{"formula": "RhPt2Ga2", "sg": "P-3m1", "case": "(10-11) surface, 8.8 Å film", "xc": "r²SCAN", "computed Eg [eV]": 0.00}
{"formula": "MgBi2O6", "sg": "P42/mnm, #136", "case": "(001) face, 4.9 Å thin film", "xc": "evGW0@r2SCAN", "computed Eg [eV]": 3.94, "experiment": "bulk MgBi2O6 (P42/mnm): optical gap 1.8 eV (diffuse reflectance)"}
{"formula": "PtCuAl", "case": "film with its surfaces parallel to the (110) planes, approximately 8 Å thick, with Ni on the outermost Cu sites", "xc": "HSE06", "computed Eg [eV]": 0.00}
{"formula": "Zr4TaS10", "sg": "C2/m", "case": "sheet, 1 layer", "xc": "r2SCAN+D3(BJ)", "computed Eg [eV]": 0.00}
{"formula": "HgInPSe", "sg": "R3m, #160", "case": "(11-20) face, 8.4 Å thin film", "xc": "BEEF-vdW", "computed Eg [eV]": 1.02}
{"formula": "LaCu3Ge2", "sg": "P63/mmc, #194", "xc": "HSE12", "computed Eg [eV]": 0.00}
{"formula": "ordered K0.25Rb0.75LiTe", "sg": "I4mm, #107", "xc": "AK13", "computed Eg [eV]": 5.02}
{"formula": "V8Mo3", "sg": "C2/m, #12", "case": "(110) face, 7.9 Å thin film", "xc": "r²SCAN", "computed Eg [eV]": 0.00}
{"formula": "USiSe", "sg": "I4/mmm, #139", "xc": "PBEsol", "computed Eg [eV]": 0.00}
{"formula": "MoReS3Te", "sg": "Pmn21, #31", "xc": "MS-B86bl", "computed Eg [eV]": 0.00}
{"formula": "LaPd2Au", "sg": "Pmma, #51", "xc": "vdW-DF", "computed Eg [eV]": 0.00}
{"formula": "zinc diarsenide (ZnAs2)", "sg": "P43212, #96", "case": "(001) face, 9.7 Å thin film", "xc": "HSE06", "computed Eg [eV]": 1.77, "experiment": "bulk ZnAs2 (monoclinic, P21/c): band gap 1.05 eV (exciton optical spectroscopy)"}